Compound; Space group; System; experiment; Functional; Remark; Result
Ge1 N8 Pb1 Si4; I-4; +4.5% [100]/[001] shear strain; -; LDA; -; computed smallest direct gap 2.042 eV
C20H16Br2; P-1; under an applied pressure of 6 GPa; -; DD-r2SCANH; -; computed smallest direct gap 4.892 eV
Al1 Bi1 O3; C2/m; under biaxial strain of -2% in the (001) plane; -; r²SCAN; -; computed smallest direct gap 3.155 eV
Ca2ZnSb2; C2/m; +2% biaxial strain in the (010) plane, other dimensions held; -; HSE06; -; "computed smallest direct gap 0.386 eV; energy relative to the unstrained structure 6.569 meV atom⁻¹; average in-plane normal stress (+ tensile, − compressive) 1.809 GPa"
Hf2 La2 O5 Se2; I4/mmm; under biaxial strain of +0.75% in the (001) plane; -; HSE03; -; computed smallest direct gap 2.672 eV
Cu2 Hg1 S4 Sn1; I-42m; -; band gap 0.9 eV (powder, diffuse reflectance); HSE06; -; computed smallest direct gap 0.737 eV
C8H7BrO2Ru; P-1; under an applied pressure of 4 GPa; -; HSE06+D3(BJ); -; computed smallest direct gap 3.803 eV
La1 N1 O2 Zr1; Pmma; -; La1 N1 O2 Zr1 (Pnma): band gap 2.8 eV; mBJ; -; computed smallest direct gap 1.799 eV
sulphur; P3221; -; -; RS-DDH; -; computed smallest direct gap 3.942 eV
As1 Cd1 P1; C2; -; -; HSE06; -; computed smallest direct gap 1.777 eV
As2 Au1 K4 Rb1; R-3m; -; -; HSE06; -; computed smallest direct gap 1.623 eV
H8 Sn1 Sr2; C2/m; under biaxial strain of -1% in the (001) plane; -; r²SCAN; -; computed smallest direct gap 3.016 eV
4H-carborundum; P63mc; -; SiC (3C, F-43m): smallest direct gap 6.0 eV (298 K); DD-r2SCANH; -; computed smallest direct gap 4.689 eV
Be3 Hg1 Se7 Zn3; R3m; lattice parameters set to Be3HgZn3S7 values; -; r²SCAN; -; computed smallest direct gap 1.640 eV
Mg2NiO4; Cmmm; -; -; HSE06; -; "computed smallest direct gap 3.237 eV; hole effective mass (harmonic mean over directions) 2.206 m_0"
Se2 Te1 Zn3; I-4m2; ε_[100] = +1%, uniaxial; -; PBEsol; -; computed smallest direct gap 0.956 eV
C8H10FNO; P-1; -; -; DD-r2SCANH; -; computed smallest direct gap 5.839 eV
NaTl2TaSe4; I-42m; -; -; PBEsol; -; computed smallest direct gap 1.739 eV
CdBr2; -; sheet, +2% uniaxial strain in its plane, at right angles to a shortest lattice vector, other dimensions held; -; HSE06; -; computed smallest direct gap 4.236 eV
tantalum(V) oxide; Cmmm; -; Ta2O5 (Amm2): band gap 4.0 eV (powder, diffuse reflectance); PBEsol; -; computed smallest direct gap 2.778 eV
In1 S3 Si1; P-31m; ε_[1-100] = +2%, uniaxial; -; DD-r2SCANH; -; computed smallest direct gap 3.229 eV
Al8 As4 Ga1 In1 P6; Pm; under biaxial strain of -1.5% in the (001) plane; -; GW (G0W0 from PBEsol); -; computed smallest direct gap 1.753 eV
HfSnO4; P-4m2; at 3 GPa; -; HSE06; -; computed smallest direct gap 3.577 eV
F4 Rb1 Sb1; C2; -; -; DSH; -; computed smallest direct gap 8.094 eV
Ge1 Hf1 Se8 Sn2; P-1; lattice parameters set to HfZrSn2Se8 values; -; HSE06+D3(BJ); doubtful; computed smallest direct gap 0.288 eV
La1 Li1 S1 Sr1 Te2; Cmcm; -; -; r²SCAN; -; computed smallest direct gap 1.783 eV
Mg1 O3 Sn2; P4mm; -; -; M06-SX; -; computed smallest direct gap 2.475 eV
alpha-KrF2; I4/mmm; -; -; HSE06+D3(BJ); -; computed smallest direct gap 5.210 eV
Al3 As6 B1 Ga2; Cm; under biaxial strain of -1.2% in the (010) plane; -; M08-SO; -; computed smallest direct gap 3.220 eV
Mg1 S1 Se1 Zn1; Pm; under biaxial strain of +0.8% in the (001) plane; -; GW (G0W0 from r2SCAN); -; computed smallest direct gap 3.644 eV
kesterite-type Cu2ZnGeTe4; -; under an applied pressure of 6 GPa; -; HSE06; -; computed smallest direct gap 0.966 eV
K1 Rh1 Se2; R-3m; uniaxial ε_[0001] = +2%, ε⊥ = 0; -; HSE06; -; "computed smallest direct gap 1.994 eV; energy relative to the unstrained structure 1.926 meV atom⁻¹; uniaxial stress σ (positive in tension) 1.453 GPa"